AgTe3I (Pmna): theory against experiment

Volume: measured: 33.55 Å³/atom (diffraction) | calculated: r²SCAN+rVV10 34.11 Å³/atom; r²SCAN+D3 34.31 Å³/atom